Formula	Symmetry	Case	Method	Remark	Result	observed
rhombohedral TiNb2Ru4Al	R-3m	+1% biaxial strain parallel to (0001)	r2SCAN	-	calculated VBM–CBM gap 0.00 eV	-
tetragonal BaMn2PSb	I4mm	spin-restricted	PBEsol	-	N(E) within ~0.4 eV of EF 1.247 states/eV per atom; energy relative to the FM-initialized state 212.9 meV per Mn atom	-
B20-type manganese monogermanide	-	+3% strain along [001], no Poisson relaxation	HSE12s	-	calculated VBM–CBM gap 0.00 eV	unstrained MnGe (P213): band gap = 0 eV (a metal, no gap)
orthorhombic Mo5Ag3	Cmm2	-	PBEsol	-	E_f 0.26 eV/atom	-
cubic MnRhCoAl	P-43m	-	r2SCAN	-	ΔE vs. F-43m order 19.78 meV atom⁻¹; ν_VRH 0.255; longitudinal wave speed cL in a polycrystal 6.099 km/s; shear sound speed (polycrystalline) 3.500 km/s; elastic-constant Debye temperature TD 494.8 K	-
monoclinic Mn2CrTe6	C2/m	-	mBEEF	-	magnetic moment 0.96 μB per atom	-
MgV2O4	I41/amd	-	r2SCAN	-	a-axis lattice constant 5.859 Å; c-axis lattice parameter 8.579 Å; ρ 4.289 g/cm³; avg. NN distance rNN 1.966 Å; minimum first-shell distance around O 1.950 Å; maximum distance from O to its first-shell neighbors 2.051 Å	MgV2O4 (magnesiocoulsonite, Fd-3m): density = 4.31 g/cm³
tetragonal RuCuZn2	P4/mmm	-	r2SCAN	-	mean atomic volume 13.0 Å³/atom	-
monoclinic K4NiO4	C2/m	-	r2SCAN	-	magnetic moment 0.22 μB per atom	-
cubic Sr2HfNiO6	Fm-3m	-	r2SCAN	-	mean atomic volume 11.9 Å³/atom	-
monoclinic K2Zr2O5	C2/m	-	TPSS	-	mean atomic volume 18.9 Å³/atom	K2Zr2O5 (Pnna): volume = 15.36 Å³/atom (diffraction)
tetragonal Pd8Ag	I4/mmm	-	GFN1-xTB (tight binding)	without LO-TO splitting	highest-frequency Γ mode without LO–TO splitting 168 cm⁻¹	-
tetragonal Ir3Co	I4/mmm	uniaxially strained by +2% along [001]	HSE06	-	magnetic moment 0.68 μB per atom	-
rhombohedral La4Sn3	R-3	-	r2SCAN	-	bulk modulus K 29 GPa	-
Mo4CoRh	F-43m	-	PBEsol	without LO-TO splitting	highest-frequency Γ mode without LO–TO splitting 337 cm⁻¹	-
Pd2CuSn	P4/mmm	-	LDA	-	C13 156.8 GPa; C33 242.4 GPa; C44 68.15 GPa; ν_VRH 0.357; longitudinal wave speed cL in a polycrystal 4.822 km/s; shear sound speed (polycrystalline) 2.273 km/s	-